| crystal | symmetry | system | method | computed E_g [eV] | expt. |
|---|---|---|---|---|---|
| Pd9InSb2 | #164 | +6.75% shear deformation between [0001] and [1-100] | DFT-PBEsol | 0.00 | - |
| T′-phase lanthanum cuprate | - | +1% isotropic strain within the (110) plane | DFT (LDA) | 0.00 | - |
| AlAsSiSe | #156 | uniaxially strained by -1% along [11-20] | DFT (LDA) | 0.52 | - |
| Li3TaO4 | C2/m | - | hybrid DFT (HSE06) | 4.21 | Li3TaO4 (alloy, Fm-3m): band gap 4.65 eV |
| W2AlInO8 | #8 | - | hybrid DFT (HSE06) | 2.02 | - |
| Cs2GeF2Cl4 | I4/mmm | at 4 GPa | DFT-PBEsol | 2.46 | - |
| δ-WN | P-6m2 | - | HISS | 0.00 | - |
| CsLiGa2S4 | I-4 | - | DFT (r2SCAN) | 2.54 | - |
| In3AlP2Sb2 | #35 | - | evGW0@r2SCAN | 0.68 | - |
| HfTiLi | #129 | - | hybrid DFT (HSE06) | 0.00 | - |
| Ru4Al3Ge | #123 | with the lattice vectors of Fe4Al3Ge | hybrid DFT (HSE06) | 0.00 | - |
| Sn6Si5Ge | #8 | - | hybrid DFT (HSE06) | 0.84 | - |
| PtTa2S3Se3 | #156 | - | DFT (LDA) | 0.00 | - |
| Th2N2Se | #164 | uniaxially strained by -1% along [1-100] | DFT (r2SCAN) | 1.66 | - |
| lead(II) oxide | #225 | with the lattice vectors of BaO | hybrid DFT (HSE06) | 0.63 | unstrained PbO (tetragonal alpha-PbO (litharge), P4/nmm): band gap 1.8 eV (single crystal, reflectivity) |
| Au3Ag | #25 | - | r2SCAN-L | 0.00 | - |
| CsKH2S2 | #6 | +1% isotropic strain within the (100) plane | GW (G0W0@HSE06) | 5.74 | - |
| In6As5Sb | #115 | - | DFT (r2SCAN) | 0.00 | - |
| In2Ga4As3Sb3 | #156 | - | hybrid DFT (HSE06) | 0.18 | - |
| Ba2Ca2SiGeSe8 | Pm | on the lattice of Ba2Ca2SiGeS8 | evGW0@r2SCAN | 3.00 | - |
| CsNaMoCl6 | P312 | - | DFT (r2SCAN) | 0.27 | - |
| CaMnF6 | R-3 | -4.5% uniaxial strain along [0001] | HISS | 6.86 | - |
| Hg2SnGeP4 | #82 | - | hybrid DFT (HSE06) | 0.61 | - |
| Hf2Sn3S10 | P-3m1 | - | HSE06+D3(BJ) | 1.73 | - |